CuRuTi (space group I4mm, no. 107) by GGA-PBEsol → formation enthalpy -0.2 eV atom⁻¹
Ga₃PAs₂ (space group I-4m2, no. 119), +1.2% biaxial strain in the (001) plane by vdW-DF-cx → computed bandgap energy 0.5 eV
BeInAlTeSe3 (space group P1) by GGA-PBEsol → shear modulus (VRH average) 23.32 GPa, Young's modulus (Voigt–Reuss–Hill average) 59.00 GPa, maximum zone-centre vibrational frequency of the computational cell 478.9 cm^-1, mixing energy relative to BeInAlSe₄ and BeInAlTe₄ in the I-4 structure 10.20 meV atom⁻¹, Hill-averaged Poisson ratio 0.265, polycrystalline longitudinal sound velocity 3.880 km s⁻¹
Be₂SSe (space group I-42d, no. 122), at 4 GPa by LDA (VWN) → computed lowest direct band-gap energy E_dir 2.553 eV
PdNi₂Pt₆Co₃ (space group P-1, no. 2) by MACE-MPA-0 (machine-learned potential) → formation enthalpy 0.0 eV atom⁻¹
NbMoAs2 (space group Imm2) by r2SCAN+SOC → computed bandgap energy 0.0 eV
LaCaNaBr₆ (space group P3, no. 143), -1.5% biaxial strain in the (11-20) plane by GGA-PBEsol → frequency of the lowest Γ-point optical mode (negative values denote imaginary frequencies) 43.85 cm^-1, mean clamped-ion dielectric constant 4.323, static refractive index n(0) averaged over directions 2.079
NbZr₂HfN₄ (space group P3m1, no. 156) by GGA-PBEsol (remark: without LO-TO splitting) → maximum zone-center phonon frequency (no LO-TO splitting) 656 cm^-1
ZnBa (space group Cmcm, no. 63) by MS2 → D(E) averaged from about 0.4 eV below to about 0.4 eV above EF 0.916 states/eV per atom, energy relative to the CsCl-type phase -35.21 meV atom⁻¹
Zn₃CdSe₄ (space group R3m, no. 160) by Stillinger-Weber (force field) (remark: without LO-TO splitting) → maximum zone-center phonon frequency (no LO-TO splitting) 329 cm^-1
Nb₅Ti (space group Cmmm, no. 65), at 7.5 GPa by HISS → computed bandgap energy 0.0 eV
Co₂P₂SeS (space group P2₁, no. 4) by PBEsol+U → B0 158 GPa
Ga₂InTeSSe (space group Cm, no. 8) by DFT-LDA (remark: doubtful: it includes the strain energy of another functional's geometry) → formation enthalpy -0.4 eV atom⁻¹
rock-salt gallium nitride, +2% uniaxial strain along [001] by sX-LDA → computed lowest direct band-gap energy E_dir 3.360 eV; vs measured: unstrained GaN (wurtzite, P63mc): band gap 3.4 eV (at Γ)
Ra₃BaF₈ (space group Pm-3m, no. 221) by HSE → lattice parameter a 6.352 Å, theoretical density 6.267 g/cm3, ⟨dNN⟩ 2.726 Å, mean Ra–neighbor distance (8 nearest neighbors) 2.763 Å
TiHfZnMgN₄ (space group P2/m, no. 10) by HSE → mean Mg–neighbor distance (6 nearest neighbors) 2.209 Å, mean Zn–neighbor distance (6 nearest neighbors) 2.278 Å
Zn₆S₂TeSe₃ (space group P1, no. 1), +0.75% uniaxial strain along [001] by r²SCAN → V/N 23 A^3/atom
Hf₂P₂TeSe (space group Imm2, no. 44) by PET-OMat-S (machine-learned potential) → V/N 20 A^3/atom
AlFe₃V₂ (space group P4/mmm, no. 123) by v2-sregTM → computed bandgap energy 0.0 eV
zirconium germanate (space group I4₁/amd, no. 141) by optB88-vdW → V/N 12 A^3/atom; vs measured: ZrGeO4 (I41/a): volume 10.41 Å³/atom (diffraction)
Ru₃Nb (space group P6₃/mmc, no. 194), on the lattice of WRu3 by r²SCAN → D(E) averaged from about 0.2 eV below to about 0.2 eV above EF 1.275 states/eV per atom
CdFrCl₃ (space group Pm-3m, no. 221) by PET-MAD-S 1.6+D3(BJ) (machine-learned potential) → formation enthalpy -1.9 eV atom⁻¹
Pt₃Pd (space group I4/mmm, no. 139) by r²SCAN → theoretical density 18.94 g/cm3, ⟨dNN⟩ 2.775 Å, lattice parameter a 3.936 Å, unit-cell edge length c 7.826 Å, avg. NN distance at the Pt site (12 neighbors) 2.778 Å
bismuth selenide (space group P2₁/m, no. 11), -3% biaxial strain in the (100) plane by r2SCANh+SOC → V/N 31 A^3/atom; vs measured: unstrained Bi2Se3 (R-3m): volume 28.38 Å³/atom (diffraction)